[PET-OMat-S+D3(BJ) (machine-learned potential)] Sb6Se2Te7 (C2/m): B_0 = 33 GPa
[DFT-PBE] ordered CdS0.25Se0.75 (010) (Cm), film thickness 8.7 Å: average nearest-neighbor distance = 2.581 angstrom, distance between the top and bottom atomic planes of the slab = 7.010 angstrom, minimum nearest-neighbour distance = 2.486 angstrom
[GFN1-xTB (tight binding)] NbW3Se8 (Pmm2), neutral antisite Nb on the W sublattice (Nb_W) (site 1 of 3), 24 atoms per supercell: density of states within about 0.4 eV of the Fermi energy = 0.526 states/eV per atom
[DFT-PBE] TiMo4 (I4/m), (110) surface, 5.0 Å film: surface energy per unit area = 3.11 J m-2
[DFT-PBE] Hf5C3N2 (C2/m), O substituting for C (site 1 of 2), 1 in 9: density of states within about 0.4 eV of the Fermi energy = 0.229 states/eV per atom
[DFT-PBEsol] A-type Y2O3 (11-20) (P-3m1), film thickness 7.3 Å: electron affinity (EA) = 1.64 eV [observed: Y2O3 (Ia-3): electron affinity 1.84 eV]
[r2SCAN+rVV10] W2Mo2S5Se3 (P3m1), neutral W interstitial, 48-atom cell (remark: doubtful: a label or description may not fit the structure that was computed): theoretical energy gap between occupied and unoccupied states = 0.000 eV
[SevenNet-l3i5 (machine-learned potential)] RbScO2 (11-20) (P63/mmc), film thickness 8.2 Å: surface energy per unit area = 0.58 J m-2
[DFT-PBEsol] ilmenite-type LiNbO3 (R-3), neutral Li vacancy, 40-atom cell: mean outward displacement of first-shell atoms from the defect site = 0.088 angstrom, largest atomic shift in the host crystal = 0.141 angstrom
[DFT-PBEsol] Hf3Ge2 (P4/mbm), Sn-for-Ge substitution (Sn_Ge), 1/12 substitution: substitution energy = 1.15 eV
[r2SCAN+D3(BJ)-ATM] MgCd2Zn3O6 (Cm): electron effective mass m* = 0.18 mₑ
[HSE06@PBE] CsI3 (Pnma): theoretical band gap = 2.70 eV [observed: band gap 1.79 eV (single crystal)]
[DFT-PBE] ZrTiSi4 (P21/m), (010) surface, 7.3 Å film: average nearest-neighbor distance = 2.490 angstrom, distance between the top and bottom atomic planes of the slab = 5.665 angstrom, minimum nearest-neighbour distance = 2.381 angstrom
[SevenNet-l3i5 (machine-learned potential)] Pb2SeTe (P1), neutral Pb-on-Se antisite (site 2 of 3), 24-atom cell, from the pure elements: formation energy E_f = 2.07 eV
[DFT-PBE] TaSn2S3Se3, I-for-S substitution (I_S) (site 1 of 3) in a sheet, 1/9 substitution: substitution energy = -0.01 eV
[PBEsol+SOC] CuNi3Sn2, (001)-oriented slab, thickness ≈ 13 Å, indexed as {001} in the underlying tetragonal cell, In substituted for the outermost Sn: vacuum work function = 4.32 eV